First-principles data

crystal  symmetry  case  observed  functional  remark  result
NiAlCl6  C2/m, no. 12  +3% biaxial strain in the (100) plane  -  HSEsol  -  computed energy gap 0.9 eV
Ca4Al4P4CN3  I4mm  -  -  SevenNet-l3i5 (machine-learned potential)  -  lowest ω_opt(Γ) (< 0 if imaginary) -110.8 cm-1
SbNO2F6  Cmmm, no. 65  -  -  r²SCAN+D3(BJ)  -  median energy of optical excitations 11.85 eV
yavapaiite-type SrGeP2O8  C2/m, no. 12  -1.2% biaxial strain in the (001) plane  unstrained SrGeP2O8 (C2/c): volume 12.17 Å³/atom (293 K, diffraction)  r²SCAN  -  atomic volume 12 Å³/atom
Mg2HfGeO6  R3, no. 146  +3.6% uniaxial strain along [0001]  -  HSE06  -  computed energy gap 5.7 eV
CrMoAs2  Pmc2_1, no. 26  -  -  PBEsol+DMFT  -  computed energy gap 0.0 eV
NiZn2Al  P6_3/mmc, no. 194  -  -  GGA-PBEsol  -  density of states within about 0.2 eV of the Fermi energy 0.257 states/eV per atom
niobium disulfide  P-6m2, no. 187  -  NbS2 (phase not stated): formation enthalpy -356 kJ/mol (298.15 K)  rev-vdW-DF2  -  formation energy from the elements -1.2 eV per atom
SrAg6F8  R-3  -  -  GGA-PBEsol  doubtful: it relaxed to a cell whose proportions differ from the given one's by over 8%  atomic volume 15 Å³/atom
LaIrAg  Imma, no. 74  -  -  MS-PBEl  -  density of states within about 0.2 eV of the Fermi energy 0.478 states/eV per atom
Lu9ZnGa2  Cmmm, no. 65  -  -  GGA-PBEsol  -  lowest ω_opt(Γ) (< 0 if imaginary) 60.52 cm-1
LaPdSn4  Cmcm, no. 63  -  -  BLYP  -  computed energy gap 0.0 eV
La5Y3Sb8  R-3m  +0.75% biaxial strain in the (0001) plane  -  r²SCAN  -  atomic volume 34 Å³/atom
tin selenide  -  nanosheet, +3% biaxial strain in its plane  -  r²SCAN  doubtful: it relaxed to a cell whose proportions differ from the given one's by over 8%  E_vac − E_VBM 5.1 eV
copper indium diselenide  R-3m, no. 166  +3% biaxial strain in the (0001) plane  unstrained CuInSe2 (I-42d): volume 24.29 Å³/atom (diffraction)  r²SCAN  -  atomic volume 21 Å³/atom
YNi4Cd  F-43m, no. 216  -  -  GGA-PBEsol  -  formation energy from the elements -0.4 eV per atom